{"formula": "SrPbSb2O4Cl2", "sg": "Amm2", "xc": "r2SCAN+rVV10", "enthalpy of formation [eV/atom]": -2.0}
{"formula": "Ta2ZrC3", "sg": "Immm", "xc": "PBEsol", "density of states N(E) averaged over approximately E_F ± 0.2 eV [states/eV per atom]": 0.287, "intraband plasma frequency ω_p (isotropic average) [eV]": 6.709, "orientation-averaged ρλ product [10⁻¹⁶ Ω m²]": 9.087}
{"formula": "CuPdP", "sg": "F-43m", "xc": "MACE-MPA-0 (machine-learned potential)", "enthalpy of formation [eV/atom]": -0.2}
{"formula": "rhombohedral lanthanum iron oxide", "case": "-1.2% biaxial strain in the (0001) plane", "observed": "LaFeO3 (Pnma): highest zone-centre phonon = 642 cm⁻¹ (at 80 K, by Raman scattering, on a powder)", "xc": "PBEsol", "remark": "doubtful; without LO-TO splitting", "ω_max(Γ) [cm-1]": 613}
{"formula": "NbNi5", "sg": "Cmmm", "xc": "PBEsol", "V/N [Å3/atom]": 11}
{"formula": "ZrRhPdAl", "sg": "I-4m2", "xc": "PBEsol", "V/N [Å3/atom]": 16}
{"formula": "MgScInSi", "sg": "Pmmm", "xc": "HSE06", "enthalpy of formation [eV/atom]": -0.3}
{"formula": "RuCu7", "sg": "Fm-3m", "xc": "PET-OMat-S (machine-learned potential)", "incompressibility [GPa]": 154}
{"formula": "hexagonal molybdenum monophosphide", "case": "+1.5% biaxial strain in the (11-20) plane", "observed": "unstrained MoP (P-6m2): volume = 14.35 Å³/atom (diffraction)", "xc": "r2SCAN", "V/N [Å3/atom]": 15}
{"formula": "ScCo2Ag", "sg": "P4/mmm", "xc": "MACE-MPA-0 (machine-learned potential)", "elastic modulus C44 [GPa]": 82.41, "VRH Poisson's ratio": 0.331, "speed of sound (longitudinal, polycrystalline) [km/s]": 5.015, "transverse acoustic velocity v_T in polycrystalline form [km/s]": 2.521, "Debye temperature (elastic) [K]": 344.8}
{"formula": "NaRhTe2", "sg": "P-3m1", "xc": "HSE06", "theoretical bandgap [eV]": 0.7}
{"formula": "LuGa2N3", "sg": "Imm2", "case": "on the lattice of LuAl2N3", "xc": "revTPSS", "theoretical bandgap [eV]": 1.8}
{"formula": "Mo3Ru2Cu3", "sg": "Amm2", "xc": "HSE06", "theoretical bandgap [eV]": 0.0}
{"formula": "W8Hg", "sg": "I4/mmm", "xc": "r2SCAN", "theoretical bandgap [eV]": 0.0}
{"formula": "LaMg2Cu2", "sg": "I4/mmm", "xc": "r2SCAN", "minimum optical phonon frequency ω_min at the Γ point (imaginary modes negative) [cm-1]": 101.0}
{"formula": "LiAg2BiCl6", "sg": "R3", "xc": "LDA", "theoretical bandgap [eV]": 2.8}